Experimentally, unstrained Ba2SnO4 (I4/mmm) has a volume of 16.17 Å³/atom (diffraction). According to rigid-ion Morse (force field), Ruddlesden-Popper Ba2SnO4 in I4/mmm (-2.4% biaxial strain in the (001) plane) has a volume of 15.8 Å³ per atom.
At the r²SCAN level, AlRuBi2O6 in P4/mmm shows a volume of 11.5 Å³ per atom.
According to SevenNet-0 (machine-learned potential), Ni2PdMn in I4/mmm has a volume of 12.9 Å³ per atom.
According to SCAN, PtZrGe2 in Pmn2_1 has a volume of 17.5 Å³ per atom.
Experimentally, GaN (P63mc) has a volume of 11.52 Å³/atom (diffraction). According to GGA-PBE, rocksalt GaN has a volume of 9.8 Å³ per atom.
At the GGA-PBEsol level, LiTa2O5 in Pnma shows a volume of 12.5 Å³ per atom.
According to LDA, Pb3CdTe4 in Imma (-1.6% biaxial strain in the (100) plane) has a volume of 29.8 Å³ per atom.
At the GGA-PBEsol level, MnAgF3 in Pm-3m (remark: not the ground state) shows a volume of 13.5 Å³ per atom.
At the GGA-PBEsol level, AlGaN2 in P3m1 shows a volume of 10.9 Å³ per atom.
At the GFN1-xTB (tight binding) level, AlGaAs2 in P3m1 (-1% biaxial strain in the (0001) plane) shows a volume of 22.5 Å³ per atom.
At the PBE+U level, CrNaAsO4 in P-1 shows a volume of 15.4 Å³ per atom.
Measurements on GaAgS2 (I-42d) find a volume of 21.15 Å³/atom (diffraction). At the GGA-PBE level, tetragonal GaAgS2 (started as I-42d) shows a volume of 22.1 Å³ per atom.
At the SevenNet-0 (machine-learned potential) level, FeSi-type RuSi in P2_13 shows a volume of 13.0 Å³ per atom.
According to GGA-PBE, Sc2SeTe2 in P-6m2 (+1% biaxial strain in the (0001) plane) has a volume of 31.4 Å³ per atom.
When Sn2SrAs2 (R-3m) is measured, the volume is 27.27 Å³/atom (diffraction). According to GGA-PBEsol, Sn2SrAs2 in R-3m has a volume of 27.1 Å³ per atom.
At the SevenNet-l3i5 (machine-learned potential) level, Pb5S4Se in C2/m shows a volume of 27.7 Å³ per atom.
According to LDA, V3Ga3As8 in P-6 (remark: doubtful) has a volume of 21.6 Å³ per atom.
At the r²SCAN level, Ga8CuY2 in P4/mmm (+0.5% uniaxial strain along [100]) shows a volume of 18.4 Å³ per atom.
Experiment gives unstrained PdTe2 (P-3m1) a volume of 23.90 Å³/atom (113 K, diffraction). At the GGA-PBE level, 1T-PdTe2 (-3% biaxial strain in the (0001) plane) shows a volume of 25.3 Å³ per atom.
At the GGA-PBE level, Li4GeSiSe6 in Cm shows a volume of 24.0 Å³ per atom.
According to GGA-PBE, InSi2TaO8 in I-4m2 has a volume of 10.9 Å³ per atom.
According to CHGNet 0.3.0 (machine-learned potential), Sn2AuCu3Ag2 in Pm (+1% biaxial strain in the (001) plane) (remark: doubtful: it relaxed to a cell whose proportions differ from the given one's by over 8%) has a volume of 17.4 Å³ per atom.
At the PET-MAD-S 1.6 (machine-learned potential) level, Cu5S4Se in R3m shows a volume of 17.8 Å³ per atom.
At the PET-OMat-S (machine-learned potential) level, PbInCo3S2 in R-3m (-3% biaxial strain in the (0001) plane) shows a volume of 15.8 Å³ per atom.
At the GGA-PBEsol level, InGa2As3 in P3m1 shows a volume of 24.5 Å³ per atom.
At the GGA-PBE level, Co6Nb7 mu phase shows a volume of 14.3 Å³ per atom.
At the PET-OMat-S (machine-learned potential) level, NiPd2PtSi4 in Pm (-1.6% biaxial strain in the (001) plane) shows a volume of 14.2 Å³ per atom.
At the PET-OMat-S (machine-learned potential) level, Au2AgSb in R-3m (at 4.5 GPa) shows a volume of 19.3 Å³ per atom.
At the GGA-PBE level, In5PSb4 in R3m shows a volume of 34.4 Å³ per atom.
According to GGA-PBE, BiNbLi2O6 in R3 (+1.2% biaxial strain in the (0001) plane) has a volume of 12.6 Å³ per atom.
Experiment gives unstrained InCuO2 (R-3m) a volume of 13.60 Å³/atom (diffraction). At the GGA-PBE level, 3R-InCuO2 (-3% uniaxial strain along [0001]) shows a volume of 14.2 Å³ per atom.
At the PET-OMat-S (machine-learned potential) level, Ga2PAs in Pmn2_1 shows a volume of 22.3 Å³ per atom.